DFT results

## hcp Y, +1.5% uniaxial strain along [11-20], other dimensions held
PET-OMat-S (machine-learned potential) results
E_strained − E_unstrained: 1.363 meV per atom
uniaxial stress σ (positive in tension): 0.871 GPa

## cubic Ga₅Ca in No. 216, at 1 GPa
PBE results
unit-cell edge length a: 7.863 Å
crystal density: 5.311 g/cm3
nearest-neighbor distance averaged over all atoms: 2.931 Å
minimum first-shell distance around Ca: 3.261 Å
maximum first-shell bond length around calcium: 3.405 Å
relative volume change: -2.032 %

## Mn2PtNi in Pmmm
vdW-DF-cx results
mean atomic volume: 13 Å^3/atom

## stannite Cu2HgSiTe4 in I-42m
LDA (VWN) results
calculated band gap: 0.0 eV

## trigonal ScGe₂SbTe₅ in No. 156, +0.75% biaxial strain in the (0001) plane
rev-vdW-DF2 results
mean atomic volume: 29 Å^3/atom

## cubic HfRbCsCl₆ in No. 216
SevenNet-l3i5 (machine-learned potential) results
enthalpy of formation: -2.1 eV atom⁻¹

## Yb3SnO in Pm-3m
r²SCAN+rVV10 results
density of states N(E) averaged over approximately EF ± 0.2 eV: 0.603 states/eV per atom
polycrystalline shear modulus in the Voigt-Reuss-Hill approximation: 55.57 GPa
VRH-averaged elastic modulus E: 133.1 GPa
C11: 146.9 GPa
C12: 36.41 GPa
C44: 55.78 GPa

## YLuSi2O7 in C2, at 4.5 GPa
PBEsol results
low-frequency dielectric constant: 9

## tetragonal AlInP₂ in No. 115, +1% biaxial strain in the (001) plane, other dimensions held
GW (G0W0@PBE) results
calculated band gap: 2.1 eV
measured: In0.5Al0.5P (zincblende random alloy, F-43m): smallest direct gap 2.6 eV (film, low-temperature optical absorption)

## orthorhombic W₃V₂TiN₆ in No. 44, -3% uniaxial strain along [001]
PBE results
density of states N(E) averaged over approximately EF ± 0.4 eV: 0.373 states/eV per atom
E_strained − E_unstrained: 16.33 meV per atom
uniaxial stress σ (positive in tension): -18.12 GPa

## orthorhombic NbTaP₂ in No. 44, +2% biaxial strain in the (100) plane
PBEsol results
remark: without LO-TO splitting
highest-frequency Γ mode without LO–TO splitting: 386 1/cm

## ReMoO6 in P4/mmm
PET-OMat-S (machine-learned potential) results
frequency of the lowest Γ-point optical mode (negative values denote imaginary frequencies): -47.61 1/cm

## monoclinic AlGa₂InP₄ in No. 6
LDA results
enthalpy of formation: -0.4 eV atom⁻¹

## monoclinic ZnMg₅O₆ in No. 10
rev-vdW-DF2 results
calculated band gap: 3.4 eV

## trigonal HfSSe in No. 156, +1% biaxial strain in the (0001) plane, other dimensions held
MACE-MPA-0+D3(BJ) (machine-learned potential) results
E_strained − E_unstrained: 2.153 meV per atom
direction-averaged in-plane stress σip (positive for tension): 1.479 GPa

## PbSe, two-dimensional (2D) nanosheet, +1.2% biaxial strain in its plane
HSEsol results
calculated band gap: 1.8 eV

## NaFeHf2F11 in C2/m
r2SCAN results
largest single-site spin moment (m_max): 3.730 μB

## fcc Pd
PBE results
C44: 62.65 GPa
measured: C44 70.8 GPa (fcc, single crystal)

## monoclinic Mo₅HfN₆ in No. 12
r2SCAN results
remark: doubtful: it includes the strain energy of another functional's geometry
enthalpy of formation: -0.7 eV atom⁻¹

## cubic Laves phase LuAl2 in Fd-3m, on the lattice of ScAl2
PBE results
density of states N(E) averaged over approximately EF ± 0.2 eV: 0.579 states/eV per atom
polycrystalline shear modulus in the Voigt-Reuss-Hill approximation: 75.43 GPa
VRH-averaged elastic modulus E: 183.4 GPa
C11: 222.1 GPa
C12: 50.26 GPa
C44: 69.14 GPa

## hexagonal HgSiN₂ in No. 187
vdW-DF results
remark: without LO-TO splitting
highest-frequency Γ mode without LO–TO splitting: 568 1/cm

## tetragonal PbMgO₂ in No. 129, -1.6% uniaxial strain along [001]
HSE06@PBE results
calculated direct band gap: 2.837 eV

## tetragonal In₂PAs in No. 115, at 2 GPa
PBE results
frequency of the lowest Γ-point optical mode (negative values denote imaginary frequencies): 56.67 1/cm

## double perovskite BiNaCs₂F₆, on the lattice of Cs2NaYF6
PBE0@PBE results
calculated band gap: 7.2 eV